Lattice constant c: calculated and measured

### TlSe-type TlInSe2
| source | value | notes |
|---|---|---|
| HSE06 | 6.913 Å | calculated |
| PBE | 6.968 Å | calculated |
| r2SCAN | 6.905 Å | calculated |
| experiment | 6.847 Å | - |
| experiment | 6.844 Å | TlSe type, 298 K, X-ray powder diffraction |
| experiment | 6.833 Å | diffraction |

### GdCoSi (P4/nmm)
| source | value | notes |
|---|---|---|
| PBEsol | 6.729 Å | calculated |
| experiment | 6.746 Å | powder X-ray diffraction |

### Nd3NiGaSe7 (P63)
| source | value | notes |
|---|---|---|
| PBE | 6.583 Å | calculated |
| experiment | 6.407 Å | powder XRD |

### bazirite (BaZrSi3O9)
| source | value | notes |
|---|---|---|
| PBE | 10.14 Å | calculated |
| experiment | 9.98 Å | benitoite structure, X-ray powder diffraction |

### CeRu4Sn6 (I-42m)
| source | value | notes |
|---|---|---|
| r2SCAN | 9.796 Å | calculated |
| experiment | 9.752 Å | tetragonal, non-centrosymmetric, single crystal, diffraction |

### Zr2TlN (P63/mmc)
| source | value | notes |
|---|---|---|
| r2SCAN | 14.84 Å | calculated |
| experiment | 14.71 Å | Cr2AlC type |

### Ca3ZnMnO6 (R-3c)
| source | value | notes |
|---|---|---|
| PBE+U | 10.73 Å | calculated |
| experiment | 10.623 Å | 25 K, neutron powder diffraction |

### NpCl4 (I41/amd)
| source | value | notes |
|---|---|---|
| PBEsol | 7.504 Å | calculated |
| experiment | 7.46 Å | ThCl4 type, body-centred tetragonal, X-ray diffraction |

### HgIn2Te4 (I-4)
| source | value | notes |
|---|---|---|
| LDA | 12.22 Å | calculated |
| experiment | 12.3 Å | - |
| experiment | 12.35 Å | tetragonal, chalcopyrite type |

### haydeeite (Cu3Mg(OH)6Cl2)
| source | value | notes |
|---|---|---|
| r2SCAN | 5.776 Å | calculated |
| HSE06 | 5.806 Å | calculated |
| PBEsol | 5.698 Å | calculated |
| experiment | 5.747 Å | 293 K, diffraction |

### CaMg3C4O12 (R32)
| source | value | notes |
|---|---|---|
| HSE06 | 7.842 Å | calculated |
| experiment | 7.821 Å | huntite, powder diffraction |

### GdScSi (I4/mmm)
| source | value | notes |
|---|---|---|
| PBEsol | 15.45 Å | calculated |
| experiment | 15.443 Å | powder X-ray diffraction |

### MgMnGe (P4/nmm)
| source | value | notes |
|---|---|---|
| PBEsol | 6.444 Å | calculated |
| r2SCAN | 6.526 Å | calculated |
| PBE | 6.511 Å | calculated |
| experiment | 6.55 Å | diffraction |
| experiment | 6.535 Å | powder, neutron diffraction at low temperature |
| experiment | 6.552 Å | diffraction |

### PbFCl-type CeOCl (P4/nmm)
| source | value | notes |
|---|---|---|
| PBEsol | 6.817 Å | calculated |
| experiment | 6.831 Å | powder X-ray diffraction |
| experiment | 6.835 Å | - |
| experiment | 6.854 Å | diffraction |

### Tl2HgGeTe4 (I-42m)
| source | value | notes |
|---|---|---|
| HSE06 | 7.181 Å | calculated |
| r2SCAN | 7.187 Å | calculated |
| experiment | 7.068 Å | - |

### La2GeI2 (R-3m)
| source | value | notes |
|---|---|---|
| HSE06+D3 | 32.93 Å | calculated |
| rev-vdW-DF2 | 32.37 Å | calculated |
| r²SCAN+D3(BJ) | 32.54 Å | calculated |
| experiment | 32.591 Å | 3-layer polytype, diffraction |